Computed values

| Crystal | Symmetry | measured | Theory | Result |
|---|---|---|---|---|
| Ta3SI7 | P3m1 | - | r²SCAN+rVV10 | hole mass (in the ab plane) 5.0 m_e; hole mass (along c) 4.8 m_e |
| CdRbCs2H5 | I4/mcm | - | r²SCAN | hole mass (in the ab plane) 0.90 m_e; hole mass (along c) 1.5 m_e |
| Mg2O(SO4) | C2/m | - | r²SCAN | hole mass (at 2° from a) 2.4 m_e; hole mass (along b) 12 m_e; hole mass (at 2° from the normal to the ab plane) 44 m_e |
| platinum(II) sulfate | Cc | - | r²SCAN+rVV10 | hole mass (along b) 5.9 m_e; hole mass (at 3° from a) 6.0 m_e; hole mass (at 3° from the normal to the ab plane) 36 m_e |
| SnCrCuSe4 | Imma | - | r²SCAN | hole mass (along a) 0.66 m_e; hole mass (along c) 0.72 m_e; hole mass (along b) 1.4 m_e |
| barium tellurite | Pnma | - | r²SCAN | hole mass (along a) 1.1 m_e; hole mass (along c) 1.3 m_e; hole mass (along b) 3.1 m_e |
| CuNa2AsS4 | I-4 | - | r²SCAN | hole mass (in the ab plane) 5.0 m_e; hole mass (along c) 2.1 m_e |
| Al2Se2S | C2/m | - | r²SCAN+rVV10 | hole mass (at 9° from [101]) 0.61 m_e; hole mass (at 27° from the normal to the ab plane) 1.9 m_e; hole mass (along b) 2.9 m_e |
| InFeBa2O5 | Imma | - | r²SCAN+U | hole mass (along a) 0.42 m_e; hole mass (along c) 0.62 m_e |
| TlCrMo2O8 | P-3m1 | - | r²SCAN+U | hole mass (in the ab plane) 3.9 m_e |
| antimony selenoiodide | Pnma | - | r²SCAN+rVV10 | hole mass (along c) 0.93 m_e; hole mass (along b) 1.4 m_e; hole mass (along a) 1.5 m_e |
| Ag2In2SiS6 | Cc | - | r²SCAN | hole mass (along b) 1.1 m_e; hole mass (along c) 1.2 m_e; hole mass (normal to the bc plane) 3.0 m_e |
| Rh2TeSCl2 | Cm | - | r²SCAN+rVV10 | hole mass (at 16° from a) 0.87 m_e; hole mass (along b) 3.3 m_e; hole mass (at 16° from the normal to the ab plane) 4.2 m_e |
| CoAcN3 | C2/m | - | r²SCAN | hole mass (at 2° from a) 1.1 m_e; hole mass (along b) 15 m_e; hole mass (at 2° from the normal to the ab plane) 18 m_e |
| Br3Cl | P-1 | - | r²SCAN+rVV10 | hole mass (at 9° from [1−10]) 1.1 m_e; hole mass (at 8° from [110]) 3.1 m_e; hole mass (at 2° from the normal to the ab plane) 13 m_e |
| AlSrSbO5 | C2/c | - | r²SCAN | hole mass (at 17° from a) 1.3 m_e; hole mass (at 17° from the normal to the ab plane) 4.0 m_e; hole mass (along b) 16 m_e |
| MoCeSrN4 | P21/m | - | r²SCAN | hole mass (along b) 1.1 m_e; hole mass (at 11° from a) 3.0 m_e; hole mass (at 11° from the normal to the ab plane) 12 m_e |
| Sm2BaSe4 | Pnma | - | r²SCAN+rVV10 | hole mass (along a) 0.39 m_e; hole mass (along c) 1.4 m_e; hole mass (along b) 2.0 m_e |
| vanadyl molybdate | Cm | - | r²SCAN+U+rVV10 | hole mass (along b) 1.7 m_e; hole mass (normal to the bc plane) 2.4 m_e; hole mass (along c) 19 m_e |
| BiYLi2Te4 | P2/m | - | r²SCAN+rVV10 | hole mass (at 14° from [10−1]) 0.15 m_e; hole mass (at 15° from [101]) 0.62 m_e; hole mass (along b) 0.79 m_e |
| CdRbCsGe | Amm2 | - | r²SCAN | hole mass (along b) 0.91 m_e; hole mass (along c) 2.2 m_e; hole mass (along a) 2.5 m_e |
| CoCs2SiO4 | Cmc21 | - | r²SCAN+U | hole mass (along c) 6.0 m_e; hole mass (along a) 11 m_e |
| TlAuCl4 | C2/c | - | r²SCAN+rVV10 | hole mass (at 9° from a) 1.2 m_e; hole mass (along b) 2.8 m_e; hole mass (at 9° from the normal to the ab plane) 3.4 m_e |
| ZnS | P3m1 | ZnS (P63mc): hole mass = 0.49 m_e (in the basal plane, top); ZnS (wurtzite, P63mc): hole mass = 1.4 m_e (along c, A valence band) | r²SCAN | hole mass (in the ab plane) 1.0 m_e; hole mass (along c) 1.9 m_e |